DFT results

formula & symmetry & functional & volume [Å³/atom] & measured \\
\hline
SnF4 & I41/a & r²SCAN+rVV10 & 11.5 & SnF4 (I4/mmm): volume = 13.01 Å³/atom (diffraction) \\